First-principles data

Compound	Symmetry	Case	Theory	Remark	Result	experiment
Pt2IrLa3 (100) surface	C2/m	6.9 Å thin film	r2SCAN meta-GGA	-	mean distance to the nearest neighbour 2.855 Å; distance between the film's outermost nuclei 5.085 Å; shortest distance between two atoms 2.720 Å	-
SrSiV2O8	P-3	-	DFT (PBEsol)	-	energy of formation -2.70 eV/atom	-
Ag3Cu2	P4mm	(110) surface, 4.0 Å film	DFT (PBEsol)	doubtful	density of states within about 0.2 eV of the Fermi level 0.243 states/eV per atom	-
RbScCr2O8	C2/m	S substituting for O (site 1 of 3), 1 in 24	r2SCAN meta-GGA	-	substitution energy 2.90 eV	-
BaIrGa2	R-3m	(11-20) surface, 8.6 Å film	r2SCAN meta-GGA	-	work function 3.18 eV	-
Ga5AgCa6	Cmmm	neutral Ca interstitial, 36-site supercell	HSE12s	-	density of states within about 0.4 eV of the Fermi level 0.414 states/eV per atom	-
Y3CBi	P6_3/mmc	-	DFT (PBEsol)	-	volume 23.4 Å³/atom	-
CaTi2O4-type magnesium aluminate	-	-	rigid-ion Morse (force field)	-	volume 8.5 Å³/atom	MgAl2O4 (Fd-3m): volume = 9.45 Å³/atom (diffraction)
fcc cobalt	-	-	DFT (PBEsol)	-	density of states within about 0.4 eV of the Fermi level 1.141 states/eV per atom; spin polarisation near the Fermi level -59.91 %; largest spin moment on one atom 1.644 μB	Co (cubic close-packed (fcc), nanocrystalline, Fm-3m): ordered moment = 1.8 μB (film, 21.6 nm, for Co, 300 K, SQUID magnetometry)
NiPt2Si4 (11-20) surface	R-3m	5.7 Å thin film	HSE06 hybrid DFT	-	work function 4.95 eV	-
CdAs2 (cadmium diarsenide)	I4_122	Br incorporated on the As sublattice, site fraction 1/16	HSE06 hybrid DFT	doubtful: it includes the strain energy of another functional's geometry	substitution energy 1.33 eV	-
Hf2Nb3C5	C2/m	W substituting for Nb (site 2 of 2), 1 in 9	DFT (PBEsol)	-	density of states within about 0.4 eV of the Fermi level 0.300 states/eV per atom	-
ZrPbSc2O6	R3	Mg incorporated on the Sc sublattice (site 2 of 2), site fraction 1/8	r2SCAN+rVV10	doubtful: the moment doesn't fit the electron count, so bands are partly filled on this k-mesh	net spin moment of the cell 0.520 μB; largest spin moment on one atom 0.037 μB	-
Al2GaP2Sb	Cm	-	r2SCAN-L	doubtful	hole mass (harmonic mean over directions) 0.423 m_e	-
Zn6Cr	I4/mmm	In incorporated on the Zn sublattice (site 1 of 2), site fraction 1/24	DFT (PBEsol)	-	density of states within about 0.4 eV of the Fermi level 0.423 states/eV per atom; spin polarisation near the Fermi level -6.81 %; net spin moment of the cell 0.412 μB; largest spin moment on one atom 1.299 μB	-
FeMnGe (100) surface	Pnma	12.8 Å thin film	DFT (PBEsol)	-	surface energy 2.28 J/m2	-
PtVS2Se2	C2/m	-	rVV10	without LO-TO splitting	top optical phonon 360 cm-1	-
PbO (lead(II) oxide)	P4/nmm	Re incorporated on the Pb sublattice, site fraction 1/16	rVV10	-	lattice constant a 4.089 Å; lattice constant c 4.865 Å; mean distance from the doped site to its 4 nearest neighbours 1.982 Å; change in volume per atom -2.175 %	-
Al3RhIr2Hf3	P-62m	-	MACE-MPA-0 (machine-learned potential)	-	energy of formation -0.92 eV/atom	-
PdNi4	I4/mmm	-	PET-OMat-S (machine-learned potential)	without LO-TO splitting	top optical phonon 271 cm-1	-
ZnLiRbTeS	C222_1	-	PBE0	-	computed band gap 3.57 eV	-
Sn2Si4C5Ge	P2	neutral Sn interstitial, 48-atom cell, chemical potentials of the pure elements	TM	doubtful: it includes the strain energy of another functional's geometry	defect formation energy 4.85 eV	-
B8C4Se3S	C2	-	r2SCAN meta-GGA	-	hole mass (harmonic mean over directions) 0.328 m_e; median energy of the optical transitions 7.159 eV; energy of mixing from B2CS and B2CSe in the I-42d structure 11.22 meV/atom	-
GaBAl6N4As4	P1	-	MACE-MPA-0 (machine-learned potential)	doubtful: it relaxed to a cell whose proportions differ from the given one's by over 8%	bulk modulus 109 GPa	-